formula & symmetry & system & lab value & functional & remark & result \\
\hline
V2Se2O11 & C2/c, no. 15 & - & - & PBE+U & - & unit-cell parameter a 15.65 angstrom; unit-cell edge length b 5.693 angstrom; unit-cell edge length c 10.26 angstrom; angle β between the conventional lattice vectors a and c 110.1 deg \\
Ta4MoC5 & R-3m, no. 166 & (10-10) plane strained biaxially by -0.75% & - & GGA-PBEsol & - & volume per atom 10.7 Å^3/atom \\
W3Mo2 & C2/m, no. 12 & (001) plane strained biaxially by -0.8% & - & LAK & - & calculated E_gap 0.00 eV \\
GaAl4P3As2 & Imm2 & +1% biaxial strain in the (001) plane & - & GGA-PBE & - & effective mass of electrons 0.36 m_e \\
alpha-MnTe & P63/mmc & +0.5% uniaxial strain along [1-100] & unstrained MnTe (NiAs type, P63/mmc): ordered moment = 5 μB (for Mn) & GGA-PBEsol & - & average band velocity magnitude at EF 2.945 10⁵ m/s; largest on-site spin moment 3.933 Bohr magnetons \\
Pb2SeTe & R-3m, no. 166 & - & - & GGA-PBE & - & volume per atom 33.0 Å^3/atom \\
In4GaAlN6 & P3m1, no. 156 & - & - & GGA-PBEsol & - & GH 63.01 GPa; polycrystalline Young's modulus (Hill) 165.8 GPa; C11 235.4 GPa; C12 106.8 GPa; C13 97.84 GPa; C33 276.5 GPa \\
Pb2AsTaO6 & Amm2, no. 38 & - & - & GGA-PBEsol & - & mass density 8.725 g/cm3; ⟨dNN⟩ 1.957 angstrom; unit-cell parameter a 8.145 angstrom; unit-cell edge length b 5.775 angstrom; average distance from the As site to its 6 nearest neighbors 2.160 angstrom \\
ZrTaSi2 & Pmmm, no. 47 & - & - & PET-MAD-S 1.6 (machine-learned potential) & - & volume per atom 16.9 Å^3/atom \\
HfZr5N6 & P-6m2, no. 187 & - & - & PET-OMat-S (machine-learned potential) & - & C44 111.6 GPa \\
B11 TiCu & - & (100) plane strained biaxially by -1% & unstrained TiCu (amorphous): density = 6.25 g/cm³; unstrained TiCu (γ, B11, P4/nmm): a = 3.11, c = 5.89 Å & GGA-PBEsol & - & unit-cell edge length c 5.784 angstrom; mass density 6.719 g/cm3; ⟨dNN⟩ 2.565 angstrom; shortest bond length from Ti to its first coordination sphere 2.601 angstrom; out-of-plane strain normal to (100) 1.258 % \\
CaInAs & P3m1, no. 156 & - & - & RPBE & doubtful: the gap is so narrow that the bands may be inverted & effective mass of electrons 0.25 m_e \\
Nb2CN & Amm2, no. 38 & - & - & GGA-PBE & - & calculated E_gap 0.00 eV \\
Au3Pd3Sn2 & Pm, no. 6 & - & - & TPSS & - & total DOS at the Fermi energy 0.410 states/eV per atom \\
FeMn2O4 & Imm2, no. 44 & - & FeMn2O4 (spinel): saturation moment per atom = 0.221 μB & r²SCAN & - & net magnetic moment μ 0.14 μB per atom \\
RbF & F-43m, no. 216 & - & RbF (NaCl structure, Fm-3m): band gap = 10.3 eV & r²SCAN & - & calculated smallest direct gap 5.687 eV \\
TiIrCoNi & Pmmm, no. 47 & - & - & TPSS & - & net magnetic moment μ 0.28 μB per atom \\
Ga3Al2P5 & R3m, no. 160 & in the Ga3Al2As5 lattice & - & HSE & - & calculated E_gap 2.13 eV \\
HfTiS4 & P21/m, no. 11 & - & - & r²SCAN & without LO-TO splitting & ω_max(Γ) 361 cm^-1 \\
InGa5P3As3 & Pm & +2% uniaxial strain along [001] & - & GGA-PBEsol & - & elastic strain energy 3.052 meV/atom; uniaxial stress σ (positive in tension) 2.226 GPa \\
InAlPAs & P3m1 & +4.5% uniaxial strain along [11-20], other dimensions held & - & GFN1-xTB (tight binding) & - & lowest q = 0 optical phonon frequency ν_opt (minus sign if imaginary) 35.35 cm^-1 \\
HgZn2SeTe2 & P3m1, no. 156 & at 2 GPa & - & revPBE & - & volume per atom 29.2 Å^3/atom \\
Li2PdSb & F-43m & - & - & DFT-LDA & - & volume per atom 15.2 Å^3/atom \\
TaNb3Sb4 & Pmm2, no. 25 & - & - & GGA-PBE & - & mass density 9.162 g/cm3; ⟨dNN⟩ 2.805 angstrom; unit-cell parameter a 3.731 angstrom; unit-cell edge length b 3.753 angstrom; unit-cell edge length c 12.26 angstrom; average distance from the Sb site to its 6 nearest neighbors 2.815 angstrom \\
Pd4GeSi & P-6m2, no. 187 & at 2.5 GPa & - & GGA-PBEsol & - & unit-cell parameter a 4.200 angstrom; unit-cell edge length c 5.535 angstrom; mass density 10.34 g/cm3; ⟨dNN⟩ 2.528 angstrom; d_avg (Pd site to first-shell neighbours) 2.744 angstrom \\
Pt2PdNiSi4 & Pm, no. 6 & - & - & GGA-PBE & - & volume per atom 14.5 Å^3/atom \\
GeSb2S4 & R3m, no. 160 & - & - & r2SCAN+rVV10 & - & volume per atom 23.3 Å^3/atom \\
GaAs & P63/mmc, no. 194 & - & GaAs (F-43m): volume = 22.59 Å³/atom (diffraction) & GGA-PBEsol & - & volume per atom 18.9 Å^3/atom \\
γ-Si3N4 & - & - & - & PBE+D3 & - & relative total energy (P63/m phase taken as zero) 89.33 meV/atom \\
hexagonal-diamond Ge & - & +1% uniaxial deformation along [11-20], cell otherwise fixed & - & GFN1-xTB (tight binding) & - & lowest q = 0 optical phonon frequency ν_opt (minus sign if imaginary) 49.66 cm^-1 \\
Ni3Ag2CuSn2 & Pmm2, no. 25 & - & - & MACE-MPA-0 (machine-learned potential) & doubtful: it relaxed to a cell whose proportions differ from the given one's by over 8% & volume per atom 15.2 Å^3/atom \\
In2GaAs3 & P3m1, no. 156 & - & - & PBE+D3 & - & volume per atom 27.3 Å^3/atom \\